CsPbBrCl2 perovskite [P4/mmm, #123] | PBEsol0 | calculated energy gap 2.7 eV; vs observed: CsPbBrCl2 (alloy, Pnma): band gap 2.88 eV
rh-In2O3, (0001) surface, thickness t = 9.7 Å | PBE0@PBE | calculated energy gap 3.5 eV; vs observed: bulk In2O3 (corundum type, R-3c): band gap 3.0 eV (approximate)
MgLuYAl [F-43m, #216] | PET-OMat-S (machine-learned potential) | longitudinal sound velocity vl (polycrystalline) 4.277 km s⁻¹ | transverse elastic wave velocity in the polycrystal 2.502 km s⁻¹ | Debye temperature derived from elastic moduli 286.0 K
chalcopyrite BeSiAs2 [I-42d], (110) surface, 11.3 Å film | DFT (PBEsol) | E_surf 1.0 J/m^2
Cs3SnPb2Br9 [P-3m1, #164] | vdW-DF-C09 | heat of formation -1.7 eV atom⁻¹
GaAl3Sb3As [Amm2, #38] | DFT (PBEsol) | average volume per atom 28 Å^3/atom
Co4Cu7Si [P-43m] | rev-vdW-DF2 (remark: doubtful: it includes the strain energy of another functional's geometry) | heat of formation 0.5 eV atom⁻¹
InTe [R3m, #160] | PBE+D3(BJ) | average volume per atom 35 Å^3/atom; vs observed: InTe (Fm-3m): volume 29.22 Å³/atom (diffraction)
Al2NP [P3m1, #156], (11-20) surface, thickness t = 8.6 Å | HSE06 hybrid DFT | calculated lowest direct band-gap energy E_dir 1.954 eV
rock-salt PbTe [Fm-3m, #225] | DFT (PBE) | calculated max. energy gap near EF 0.832 eV | calculated gap between the highest occupied and lowest unoccupied levels 0.832 eV; vs observed: band gap 0.31 eV (cubic, 298 K)
HfWO4 [Cmmm], (010) surface, 7.0 Å film | r2SCAN meta-GGA | work function Φ 3.7 eV
ScInSiGeO7 [P1, #1] | DFT-LDA (remark: doubtful) | hole effective mass mh* harmonically averaged over directions 2.086 m₀